Simulation summary

PBEsol run on SmScGe in I4/mmm finished: magnetic moment = 2.02 μB/atom [expt.: saturation moment per atom 0.06667 μB (approximate)]
HSE06 run on orthorhombic RbAgO2 in Cmcm, P substitutional on O (P(O)), 1 of 16 replaced finished: lattice constant a = 4.858 Å, lattice constant b = 12.49 Å, lattice constant c = 5.997 Å, mean distance from the doped site to its 2 nearest neighbours = 2.260 Å, change in volume per atom = 5.077 %
r²SCAN run on SrYGa in P4/nmm, neutral Y-on-Ga antisite, 24-atom cell finished: density of states within about 0.4 eV of the Fermi level = 0.679 states/eV per atom
LDA run on Sr2Au3Ga6 in P31m, neutral Ga interstitial, 33-atom cell finished: density of states within about 0.4 eV of the Fermi level = 0.386 states/eV per atom
MACE-MPA-0 (machine-learned potential) run on rhombohedral CrSn4Se8 in R-3m, neutral Sn vacancy defect (Vac(Sn)) (site 1 of 2), 26-atom cell, chemical potentials of the pure elements finished: formation energy = 0.33 eV
PBEsol run on monoclinic TlHClBr(0 1 0) slab in Cm, 12.5 Å thin film finished: surface energy = 0.07 J/m2
r²SCAN run on monoclinic Ca3Ga2Ge4(0 1 0) slab in C2/m, 4.1 Å thin film finished: mean distance to the nearest neighbour = 2.721 Å, distance between the film's outermost nuclei = 2.888 Å, shortest distance between two atoms = 2.454 Å
vdW-DF2 run on CaCu8As4 in I4/m, neutral Cu vacancy (11-fold site), 26-atom cell, from the pure elements (remark: doubtful: it includes the strain energy of another functional's geometry) finished: formation energy = -0.34 eV
vdW-DF-cx run on YZrAs in P4/nmm, (100) surface, 4.1 Å film finished: work function = 3.42 eV
r²SCAN run on Sc4ZrN4 in I4/m, (101) surface, 11.4 Å film finished: work function = 2.98 eV
HSE06 run on orthorhombic Sc8C2Bi3Pb in Amm2 finished: formation energy = -0.83 eV/atom
PBEsol run on Hf3Zr2CN4 in I4mm, (110) surface, 6.8 Å film (remark: doubtful) finished: density of states within about 0.2 eV of the Fermi level = 0.243 states/eV per atom
r²SCAN run on rhombohedral Hf2Te3 in R-3 finished: density of states within about 0.2 eV of the Fermi level = 0.404 states/eV per atom
SCAN run on Ta2VRu5 in Pbam, neutral Ta-on-V antisite, 32-atom cell finished: density of states within about 0.4 eV of the Fermi level = 0.474 states/eV per atom
r2SCAN+D4 run on rhombohedral Sb2S2Te in R-3m, 2D sheet, 3-layer stack finished: cleavage energy = 0.26 J/m2
MACE-MPA-0 (machine-learned potential) run on hexagonal Sr5Ga5Bi in P-6m2, In substitutional on Bi (In(Bi)), 1 of 4 replaced finished: substitution energy = 1.11 eV